compound	space group	case	method	remark	computed bandgap energy [eV]	observed
wolframite-type MoMnO4	-	on the lattice of MgMoO4	AM05	doubtful: the gap is so narrow that the bands may be crossed or inverted	0.04	-
rhombohedral Ti3La4O12	#148	-	HSE	-	4.53	band gap = 3.95 eV (powder, diffuse reflectance onset)
trigonal BiMgNaI6	#149	-	GGA-PBEsol	-	2.58	-
monoclinic Cd2K2STeSe	#8	+1.5% biaxial strain in the (001) plane	HSE	-	2.19	-
orthorhombic Hf4CO	#74	-	r²SCAN	-	0.00	-
trigonal V2MnBaK2O8	#164	-	HSE12	-	4.49	-
Cd2InVAs4	I-4	+1.5% biaxial strain in the (001) plane	PBEsol+DMFT	-	0.00	-
Cs2ScI5	P4/mmm	-	HSE	-	3.07	-
triclinic MgGe2O5	#2	-	evGW0@r2SCAN	-	5.51	-
monoclinic AuPd3Ta4	#6	-	r2SCAN+D3(BJ)-ATM	-	0.00	-
orthorhombic Cu4RbFr3	#47	-1% biaxial strain in the (001) plane	vdW-DF2	doubtful: so small a gap may close between the k-points	0.06	-
tetragonal InCo2Y2	#127	-	HSE	-	0.00	-
InAl3N2As2	Cmm2	-	HSE12s	-	0.00	-
orthorhombic Cu3Sr2O5	#65	-0.8% uniaxial strain along [100]	HSE	-	0.00	-
monoclinic Al2Cd2SiGeO8F2	#5	-	HSE	-	4.45	-
rhombohedral Pt3SeS5	#146	-	M06-SX	-	1.20	-
hexagonal Al3RuHf2	#194	+2.4% uniaxial strain along [11-20]	HSEsol	-	0.00	-
monoclinic NbGdO4	#15	+1% biaxial strain in the (001) plane	HSE	doubtful: the k-points may have missed a band edge, or a crossing of bands	5.21	unstrained NbGdO4 (monoclinic fergusonite, C2/c): band gap = 4.93 eV (powder, UV-vis diffuse reflectance)
trigonal BiRb3As6Se12	#147	-	r2SCAN+rVV10	-	1.82	-
NaLaAg2Cl6	R3	at 6 GPa	evGW0@PBEsol	-	4.89	-
Ta5Nb4	Fmmm	-	r2SCAN+SOC	-	0.00	-
rhombohedral Sn5SSe3Te	#160	at 4 GPa	GGA-PBEsol	-	0.00	-
cubic NbHfSrNaO6	#216	-	HSE06@PBE	-	4.42	-
SnGe	C2/m	-1.2% biaxial strain in the (010) plane	revTPSS	-	0.00	-